First-principles data

monoclinic MgCd₂ZnO₄ [Pm]
functional: PBEsol
transverse acoustic velocity vT in polycrystalline form: 2.158 km s⁻¹
Debye temperature from elastic constants: 302.9 K

hexagonal ordered Ta₀.₅Nb₀.₅N [P-6]
functional: PET-MAD-S 1.6 (machine-learned potential)
transverse acoustic velocity vT in polycrystalline form: 4.307 km s⁻¹
Debye temperature from elastic constants: 639.3 K

hcp indium [P6₃/mmc], hexagonal close-packed starting structure
functional: PBEsol
transverse acoustic velocity vT in polycrystalline form: 0.652 km s⁻¹
Debye temperature from elastic constants: 75.09 K
expt.: In (I4/mmm): transverse speed of sound 0.74 km/s (293 K); In (tetragonal, I4/mmm): Debye temperature 109 K

Cu2SnS3 [Cm], Cm order
functional: SevenNet-l3i5 (machine-learned potential)
transverse acoustic velocity vT in polycrystalline form: 1.931 km s⁻¹
Debye temperature from elastic constants: 236.5 K
expt.: Cu2SnS3 (phase not stated): Debye temperature 214 K

orthorhombic KMgHBr₂ [Pmmm]
functional: LDA
transverse acoustic velocity vT in polycrystalline form: 2.407 km s⁻¹
Debye temperature from elastic constants: 284.7 K

trigonal AlGa₂As₃ [P3m1]
functional: LDA
transverse acoustic velocity vT in polycrystalline form: 3.036 km s⁻¹
Debye temperature from elastic constants: 356.7 K

NiSi [Pmmn]
functional: PBEsol
transverse acoustic velocity vT in polycrystalline form: 3.450 km s⁻¹
Debye temperature from elastic constants: 512.6 K
expt.: NiSi (Pnma): Debye temperature 497 K (single crystal, calorimetric, T^3 term of the low-temperature specific heat)

2H-germanium
functional: PBEsol
transverse acoustic velocity vT in polycrystalline form: 2.969 km s⁻¹
Debye temperature from elastic constants: 344.5 K
expt.: Ge (Fd-3m): transverse speed of sound 3.1 km/s (293 K); Ge (phase not stated): Debye temperature 374 K (low temperature limit)

wurtzite aluminum phosphide [P6₃mc]
functional: LDA
transverse acoustic velocity vT in polycrystalline form: 4.358 km s⁻¹
Debye temperature from elastic constants: 532.1 K
expt.: AlP (F-43m): Debye temperature 687 K (300 K)

trigonal Al₆P₅N [P31m]
functional: PBE
transverse acoustic velocity vT in polycrystalline form: 4.560 km s⁻¹
Debye temperature from elastic constants: 566.6 K

rock-salt copper(I) chloride
functional: GFN1-xTB (tight binding)
transverse acoustic velocity vT in polycrystalline form: 2.273 km s⁻¹
Debye temperature from elastic constants: 298.0 K
expt.: CuCl (sphalerite, F-43m): Debye temperature 240 K (300 K); CuCl (zincblende, F-43m): transverse speed of sound 1.456 km/s (Hill average from single-crystal stiffnesses, ultrasonic pulse)

orthorhombic RhCo [Imma]
functional: SevenNet-l3i5 (machine-learned potential)
transverse acoustic velocity vT in polycrystalline form: 2.830 km s⁻¹
Debye temperature from elastic constants: 405.4 K

SiGe [Pm]
functional: PBE
transverse acoustic velocity vT in polycrystalline form: 3.801 km s⁻¹
Debye temperature from elastic constants: 446.6 K

orthorhombic ordered GaP₀.₇₅Sb₀.₂₅ [Amm2]
functional: r2SCAN
transverse acoustic velocity vT in polycrystalline form: 3.267 km s⁻¹
Debye temperature from elastic constants: 383.2 K

NaLi3H4 [Pmmm]
functional: PBE
transverse acoustic velocity vT in polycrystalline form: 5.531 km s⁻¹
Debye temperature from elastic constants: 848.3 K

B3P2Sb [Imm2]
functional: PBE
transverse acoustic velocity vT in polycrystalline form: 5.389 km s⁻¹
Debye temperature from elastic constants: 736.9 K

wurtzite AlN [P63mc]
functional: PET-OMAD-S+D3(BJ) (machine-learned potential)
transverse acoustic velocity vT in polycrystalline form: 5.991 km s⁻¹
Debye temperature from elastic constants: 911.2 K
expt.: transverse speed of sound 6.27 km/s (ceramic, density 3.23 g/cm3), Debye temperature 970 K (300 K)

rhombohedral ScInAl₂O₆ [R32], R32-type order, 100% pairs of dissimilar atoms
functional: MACE-MPA-0 (machine-learned potential)
transverse acoustic velocity vT in polycrystalline form: 4.344 km s⁻¹
Debye temperature from elastic constants: 657.4 K

orthorhombic PbSi₃C₄ [Pmm2]
functional: GFN1-xTB (tight binding)
transverse acoustic velocity vT in polycrystalline form: 4.465 km s⁻¹
Debye temperature from elastic constants: 636.0 K

rhombohedral ordered PbS₀.₅Se₀.₅ [R-3m]
functional: r2SCAN
transverse acoustic velocity vT in polycrystalline form: 1.986 km s⁻¹
Debye temperature from elastic constants: 216.4 K

monoclinic lutetium tantalate (LuTaO₄) [Pc]
functional: LDA
transverse acoustic velocity vT in polycrystalline form: 2.714 km s⁻¹
Debye temperature from elastic constants: 399.1 K

trigonal Fe₂N₃ [P-3m1]
functional: PBEsol
transverse acoustic velocity vT in polycrystalline form: 4.660 km s⁻¹
Debye temperature from elastic constants: 769.6 K

PdMg [P4/mmm]
functional: PBE
transverse acoustic velocity vT in polycrystalline form: 2.223 km s⁻¹
Debye temperature from elastic constants: 291.8 K

trigonal Al₆PAs₅ [P3m1]
functional: PBEsol
transverse acoustic velocity vT in polycrystalline form: 3.407 km s⁻¹
Debye temperature from elastic constants: 399.8 K